calcium selenide CaSe2 in I4/mmm, tetragonal by PBE → volume 28.8 A^3/atom
cristobalite-type boron arsenate, (110) in-plane biaxial strain of +1% by LDA → volume 11.1 A^3/atom; vs experiment: unstrained BAsO4 (I-4): volume 11.26 Å³/atom (diffraction)
pyrite-type germanium dioxide, pressurized to 12 GPa by PBEsol → volume 8.4 A^3/atom; vs experiment: GeO2 (P42/mnm) at ambient pressure: volume 9.20 Å³/atom (diffraction)
betaII-lithium orthovanadate, +0.8% strain applied along the [010] axis by PBE → volume 10.9 A^3/atom; vs experiment: unstrained Li3VO4 (Pmn21): volume 10.65 Å³/atom (diffraction)
ordered Si0.5Ge0.5 in P3m1, trigonal by PET-OMat-S (machine-learned potential) → volume 22.0 A^3/atom
trigonal tellurium, +3.6% strain applied along the [0001] axis by SevenNet-l3i5+D3(BJ) (machine-learned potential) (remark: doubtful: it relaxed to a cell whose proportions differ from the given one's by over 8%) → volume 31.1 A^3/atom; vs experiment: unstrained Te (P3221): volume 33.77 Å³/atom (diffraction)
Ge1 Si3 Sn2 in I-4m2, tetragonal, pressurized to 3 GPa by SevenNet-0 (machine-learned potential) → volume 24.3 A^3/atom
Na4BaN2 in I41/amd, at 4 GPa by PW91 → volume 20.3 A^3/atom